First-principles data

A surface O atom (bonded to 2 H and Hf; donating an H bond to O; 0.1 Å above the adsorbate-free surface's top heavy atom) beside intact adsorbed AlEt3 on hydroxylated monoclinic HfO2(-111) surface (2.3 terminal OH/nm², 2.3 bridging OH/nm²) (coverage 0.76 per nm²) was studied in PBEsol ΔSCF on r²SCAN+rVV10 geometries (remark: its lab check passed, but had no case like this; a bond of the surface opens), where its O 1s core ionization energy (relative to the vacuum level of the surface with no adsorbate, calibrated using one experimental peak) equals 538.48 eV and its O 1s core-level shift with respect to the substrate line equals 3.13 eV.
the formation of [Fe(NH3)(H2O)5]³⁺ from [Fe(H2O)6]³⁺ and NH3 in water with loss of H2O was studied in PBE0-D3(BJ)/SMD//B3LYP-D4 with no outer waters (remark: the same calculation in ωB97M-V/SMD missed its lab check; the method's mean absolute error on like measurements is 8.8 log units), where its log10 K_assoc at T = 25 °C equals 8.0.
Within r²SCAN+rVV10 + harmonic transition-state theory on rescaled r²SCAN geometries and vibrations, C migration by the interstitial mechanism in AuAl2 (space group Fm-3m) (remark: not checked against measurements) is found to have a log10 diffusivity (m²/s, T = 100 °C) of -17.9, a log10 diffusivity (m²/s, T = 400 °C) of -12.4, a log10 diffusivity (m²/s, T = 800 °C) of -10.0, a diffusion Ea (local Arrhenius slope, 400 °C) of 0.90 eV and a base-10 logarithm of the Arrhenius prefactor for diffusion in m²/s at 400 °C of -5.7.
Within r²SCAN+rVV10, layered hexagonal (held flat) AlN with Ca on 16.7% of the cation sites and Ta on 8.33% of the cation sites (stress-free, one quasi-random Al36Ca8Ta4N48 cell) (remark: not checked against measurements) is found to have an a-axis length of 3.450 Å and a unit-cell parameter c of 4.285 Å.
Within DFT-HSE06, a Ni-on-Si substitution (NiSi) in 4H-SiC (4H polytype, charge +1, spin 1/2, on the hexagonal site of Si, about Cs symmetry, nucleus: C with 3 Si at 1.87 to 1.88 Å and 1 Ni at 1.94 Å, 1.94 Å from the atom with the most spin) is found to have an isotropic ¹³C hyperfine coupling constant of 72.0 MHz, a b(¹³C) (where A∥ = a + 2b) of 25.8 MHz, a spin density integrated over the atom's Voronoi cell of 0.257 electrons, an integrated s spin density inside the atomic PAW sphere of 0.014 electrons and a l = 1 component of the spin population in the atom's PAW sphere of 0.130 electrons.
Heusler MgNi2In ((001) top surface, current along [110], single crystal with fully diffuse surfaces) was studied in r²SCAN + a Boltzmann size-effect model (remark: not checked against measurements; its bulk resistivity comes from a calculation that missed its lab check), where its ρ_film (5 nm, 295 K) equals 15.6 micro-ohm cm, its ρ_film (10 nm, 295 K) equals 11.5 micro-ohm cm and its ρ_film (20 nm, 295 K) equals 9.02 micro-ohm cm.
Within r²SCAN+rVV10, an initially uncovered monoclinic-phase ZrO2 (-111) facet following adsorption of 10.5 HCl per square nanometre (1.33 nm² cell) (remark: a rebuilt layer, which a real surface needn't reach) is found to have a ⟨q_Bader⟩, added H, CN_O = 1 of 0.65 e and an average H–O distance for added H with 1 bonded O neighbours of 1.004 Å.
The reaction AlEt3 → AlEt2* + Et* (AlEt3 = triethylaluminium) at a full inhibitor layer of (dimethylamino)trimethylsilane (bound by SiMe3(NMe2) → SiC5H14N* + ½ H2; 1.9 per nm²), less one molecule per cell, on bare Ru(0001) (1.57 nm² cell, gas at 10 Pa) was studied in transition-state theory on r²SCAN+rVV10 (remark: not checked against measurements; other bonds change too; the product can fall back, so it assumes a further step that takes 1 s; with estimated vibrations), where its log10 of net reaction events per site per second at 150 °C, disregarding competing reactions equals 2.9, its log10 of net reaction events per site per second at 250 °C, disregarding competing reactions equals 2.4 and its log10 of net reaction events per site per second at 350 °C, disregarding competing reactions equals 2.0.
D022 Al3V (D022 structure) was studied in RPBE, where its unit cell dimension a equals 3.7957 Å and its c-axis length equals 8.3654 Å. In the lab, Al3V (I4/mmm) shows a = 3.777, c = 8.324 Å (powder X-ray diffraction).
Within DFT-HSE06, an In-on-Hf substitution (InHf) in orthorhombic ordered Hf0.5Zr0.5O2 (space group Cmmm) (remark: a lower state may be missing; a charge may not be stable; the host's gap may be too narrow; not checked against measurements) is found to have an ε(0/−) − Ev of 0.41 eV and an Ec − ε(0/−) of 4.90 eV.
an (110)-oriented 180° domain boundary in polar orthorhombic Hf0.5Zr0.5O2, space group Pca2_1 (with the tetragonal pattern kept and the polar layers shifted by half a cell, cations ordered in planes that alternate along c) was studied in HSE06 on r²SCAN+rVV10 geometries (remark: not checked against measurements), where its calculated bandgap (of a single domain, on the supercell's k-mesh) equals 5.63 eV, its calculated bandgap (with the walls, on the supercell's k-mesh) equals 5.62 eV, its valence band maximum relative to that of a single domain equals 0.03 eV and its ΔEc relative to a single domain equals 0.03 eV.
Within DFT-HSE06, a Fe-on-Si substitution (FeSi) in alpha-quartz SiO2 (space group P3221) (net spin 3 μB at charge +1 and 4 μB at charge 0) is found to have an ε(+/0) − Ev of 0.53 eV and an Ec − ε(+/0) of 7.29 eV.